Calculated properties

- W₃Ni intermetallic [Pm-3m]: DFT-PBE mean density of states in a window of roughly ±0.2 eV centred on EF 0.767 states/eV per atom, ⟨vF⟩ 5.425 10⁵ m/s
- alpha-boron [R-3m], ε_[1-100] = -1.5%, uniaxial: DFT-PBEsol E_strain 2.275 meV atom⁻¹, axial stress under uniaxial loading (tensile positive) -6.632 GPa
- niobium tungsten silicide (NbWSi₂) [Pmmm], at 3 gigapascals: DFT-r2SCAN unit-cell parameter a 3.366 angstrom, length of lattice vector b 3.848 angstrom, c-axis lattice parameter 4.548 angstrom, crystallographic density Dx 9.385 g/cc, average nearest-neighbor distance 2.556 angstrom
- rhombohedral lead zirconate [R3m]: GW (G0W0 from PBE) calculated minimum direct band gap 3.793 eV
- palladium: DFT-PBE volume per atom 15.4 Å^3/atom; vs measured: volume 14.71 Å³/atom (diffraction)
- ZrVZn intermetallic [P-62c]: DFT-PBE unit-cell parameter a 7.908 angstrom, c-axis lattice parameter 5.776 angstrom
- TaMn₂ intermetallic [P6₃/mmc]: revTPSS E_f -0.23 eV/atom; vs measured: formation enthalpy -43 kJ/mol (give or take 0.026, by direct synthesis calorimetry)
- CoCu₂Al intermetallic [Cmmm]: DFT (LDA) mean density of states in a window of roughly ±0.2 eV centred on EF 0.751 states/eV per atom, ⟨vF⟩ 2.726 10⁵ m/s, spin polarization near EF -46.08 %, maximum spin magnetic moment on a single atom 1.232 μB
- gallium aluminum nitride (GaAl₆N₇) [R3m], under biaxial strain of +0.5% in the (0001) plane: SevenNet-l3i5+D3(BJ) (machine-learned potential) E_strain 0.795 meV atom⁻¹, average in-plane stress (tensile positive) 2.382 GPa
- YAg [Pm-3m]: DFT-r2SCAN C44 34.26 GPa, ν (Hill average) 0.312, polycrystalline longitudinal elastic wave velocity vl 4.064 km s⁻¹, transverse wave speed cT in a polycrystalline solid 2.124 km s⁻¹, Debye temperature from elastic wave velocities 245.8 K; vs measured: C44 37.2 GPa (300 K, experiment quoted from Morris et al. 2004)
- EuPdZn₂In₂ intermetallic [Cmcm]: PBE+U E_f -0.39 eV/atom
- strontium titanium tin oxide (Sr₂TiSnO₆) [P4/mmm], at 8 gigapascals: PET-OMAD-S (machine-learned potential) volume per atom 12.1 Å^3/atom
- chromium molybdenum oxide (CrMoO₆), 2D form: DFT-HSE06 calculated minimum direct band gap 2.797 eV
- GeSSe, sheet, +3% biaxial strain in its plane: SCAN (remark: doubtful) valence band maximum below the vacuum level 6.70 eV
- Cu₃Sn intermetallic [P6₃/mmc]: DFT-PBEsol crystallographic density Dx 9.251 g/cc, average nearest-neighbor distance 2.602 angstrom, unit-cell parameter a 5.509 angstrom, c-axis lattice parameter 4.226 angstrom, average Cu-site bond length (12 nearest neighbors) 2.690 angstrom; vs measured: Cu3Sn (phase not stated): density 8.9 g/cm³ (298 K)
- corundum-type In2O3 [R-3c], +2% biaxial strain in the (0001) plane, other dimensions held: HSE06@PBE calculated minimum direct band gap 2.430 eV; vs measured: unstrained In2O3 (cubic, Ia-3): band gap 2.8 eV (direct)